First-principles data

- Cs1 F6 Os1 [R3̄m], +3.6% [11̄00]/[112̄0] shear strain: SOGGA largest on-site spin moment 2.164 Bohr magnetons, elastic strain energy 0.637 meV atom⁻¹, τ 0.302 GPa
- Mn2OsC6As6 [P-31m]: HSE06 largest on-site spin moment 4.552 Bohr magnetons
- Ba1 Ni4 O8 [R3̄m]: HSE06 largest on-site spin moment 1.726 Bohr magnetons
- Mo2 Re1 Te8 Ti1 [Pmm2]: M06-SX largest on-site spin moment 0.739 Bohr magnetons
- CuMoO₄-III, -1.5% (010) biaxial strain: r2SCAN (remark: not the ground state) largest on-site spin moment 0.686 Bohr magnetons, elastic strain energy 3.235 meV atom⁻¹, mean in-plane stress σ_∥ (positive = tensile) -3.165 GPa
- La3 Mo1 O6 [R3̄]: WC (remark: not the ground state) largest on-site spin moment 2.352 Bohr magnetons
- Te2 V1 [P3̄m1]: HSE12 largest on-site spin moment 1.979 Bohr magnetons
- Mn1 Se1 [Cmc2₁]: HSE06 largest on-site spin moment 4.529 Bohr magnetons
- Ba2LaRuO6 [R-3], +2% uniaxial strain along [11-20]: PBEsol+SOC (remark: not the ground state) largest on-site spin moment 1.925 Bohr magnetons, largest absolute orbital contribution to an atom's magnetic moment 0.032 Bohr magnetons; vs measured: unstrained Ba2LaRuO6 (P-1): ordered moment 1.96 μB (powder, for Ru, neutron diffraction)
- Cd1 F6 Rh1 [R3̄]: HSE06 largest on-site spin moment 0.798 Bohr magnetons
- Mg2VI6 [P-31m]: HSE06+D3 largest on-site spin moment 2.673 Bohr magnetons
- CsNdO2 [R-3m]: PBEsol largest on-site spin moment 2.833 Bohr magnetons
- Ca1 F6 V1 Zn1 [P312], +1.2% (0001) biaxial strain: LDA+U largest on-site spin moment 2.637 Bohr magnetons
- Co1 La2 Ni1 O6 [R3̄]: HSE06 largest on-site spin moment 1.576 Bohr magnetons
- Ac1 Cu1 O6 Te1 [P312], +3.6% [112̄0]/[0001] shear strain: PBEsol largest on-site spin moment 0.930 Bohr magnetons, elastic strain energy 3.334 meV atom⁻¹, τ 2.184 GPa
- Mg1 Ni2 O3 [C2/m]: PBEsol+SOC largest on-site spin moment 1.327 Bohr magnetons, largest absolute orbital contribution to an atom's magnetic moment 0.122 Bohr magnetons
- Bi1 Cu2 O6 Y1 [R3]: LDA largest on-site spin moment 0.000 Bohr magnetons
- F6 Li1 Os1 [R3̄]: r2SCAN+SOC largest on-site spin moment 2.209 Bohr magnetons, largest absolute orbital contribution to an atom's magnetic moment 0.110 Bohr magnetons
- Co4 Ir1 Mn1 [F4̄3m]: HSE06 largest on-site spin moment 4.081 Bohr magnetons
- Ba2IrZnO6 [Fm-3m], +2% biaxial strain in the (001) plane, other dimensions held: r2SCAN (remark: not the ground state) largest on-site spin moment 1.325 Bohr magnetons, elastic strain energy 9.379 meV atom⁻¹, mean in-plane stress σ_∥ (positive = tensile) 5.321 GPa
- pyrochlore Lu2V2O7 [Fd-3m]: HSE06 largest on-site spin moment 0.880 Bohr magnetons; vs measured: ordered moment 0.97 μB (powder, for V, 5 K, SQUID saturation moment per V)
- Cs2NiF5 [P4/mmm], -3.6% uniaxial strain along [001], other dimensions held: r2SCAN+rVV10 largest on-site spin moment 0.821 Bohr magnetons, elastic strain energy 7.704 meV atom⁻¹, σ_uniaxial (tensile > 0) -3.600 GPa
- Ba2 Cr1 O5 S1 V1 [I4mm], keeping the Ba₂CrNbSO₅ lattice: LAK largest on-site spin moment 2.871 Bohr magnetons
- La2 Mn2 O3 Te2 [I4/mmm], -0.8% (100) biaxial strain: r2SCAN (remark: doubtful: the result may have an error that comes from the set-up or the analysis) largest on-site spin moment 4.117 Bohr magnetons
- CuC2N2S2 [P-1]: r2SCAN+D3(BJ) (remark: not the ground state) largest on-site spin moment 0.536 Bohr magnetons; vs measured: ordered moment 0.3 μB (for Cu, at 1.4 K, by neutron diffraction, on a powder)
- F6 Mn1 Ti1 [R3̄], keeping the MnNiF₆ lattice: BLYP largest on-site spin moment 4.444 Bohr magnetons
- Br1 Cl5 Mn1 Tl2 [I4mm], keeping the Cs₂MnCl₅Br lattice: r2SCAN+rVV10 largest on-site spin moment 3.038 Bohr magnetons
- C5 Cr1 Si3 Ti1 [P3m1], +0.5% (0001) biaxial strain: LDA largest on-site spin moment 1.788 Bohr magnetons, elastic strain energy 0.732 meV atom⁻¹, mean in-plane stress σ_∥ (positive = tensile) 2.237 GPa
- MnGa2S3O [P1]: PBEsol (remark: doubtful: two programs disagree under PBEsol) largest on-site spin moment 3.903 Bohr magnetons
- Cr1 In2 O8 Sb1 [Cmmm], keeping the MoIn₂SbO₈ lattice: PBEsol largest on-site spin moment 0.981 Bohr magnetons
- Cl6 Cs2 Pu1 [P3̄m1], +2.4% (112̄0) biaxial strain, out-of-plane dimension fixed: HSE06 largest on-site spin moment 4.246 Bohr magnetons
- Ba2TiMnO6 [Fm-3m]: HSE06 (remark: not the ground state) largest on-site spin moment 2.759 Bohr magnetons